DFT results

DFT-PBE run on NbHf5N6 [No. 164], +1% biaxial strain in the (0001) plane finished: atomic volume = 11.6 A^3/atom
MACE-MPA-0 (machine-learned potential) run on LiZr [No. 221] finished: atomic volume = 18.8 A^3/atom
non-SCC DFTB (tight binding) run on SiO2 [C2/c], -4.5% uniaxial strain along [010] finished: atomic volume = 13.0 A^3/atom [expt.: unstrained SiO2 (C2/c): volume 17.22 Å³/atom (diffraction)]
PBE+D3(BJ) run on zinc blende gallium monophosphide [No. 216] finished: atomic volume = 20.7 A^3/atom [expt.: volume 20.24 Å³/atom (diffraction)]
DFT-PBE run on ordered Cd0.5Zn0.5Se [No. 31] finished: atomic volume = 26.6 A^3/atom
PET-OMat-S (machine-learned potential) run on tantalum heminitride [No. 162], -1.2% uniaxial strain along [0001] finished: atomic volume = 13.4 A^3/atom
DFT-PBE run on In3AgNi [No. 156] finished: atomic volume = 20.7 A^3/atom
DFT-PBE run on BiSbSeTe2 [No. 44] finished: atomic volume = 31.4 A^3/atom
PET-OMat-S (machine-learned potential) run on Sn2ZnNi [No. 164], at 5 GPa finished: atomic volume = 18.6 A^3/atom
DFT-PBE run on La2NiLiSb4 [P-4m2] finished: atomic volume = 25.2 A^3/atom
DFT-PBE run on InZr2C MAX phase finished: atomic volume = 18.5 A^3/atom
MACE-MPA-0 (machine-learned potential) run on AlBiS3 [No. 161] finished: atomic volume = 21.9 A^3/atom
DFT-PBEsol run on Rb2CO3 [P63/mcm] finished: atomic volume = 17.0 A^3/atom [expt.: Rb2CO3 (P21/c): volume 17.97 Å³/atom (diffraction)]
rigid-ion Morse (force field) run on BST 50/50 [No. 123], -1.6% uniaxial strain along [110] finished: atomic volume = 12.4 A^3/atom
MACE-MPA-0+D3(BJ) (machine-learned potential) run on SnMg2SiN4 [No. 5], at 4 GPa finished: atomic volume = 11.9 A^3/atom
DFT (LDA) run on GaAlAs2 [P3m1] finished: atomic volume = 22.4 A^3/atom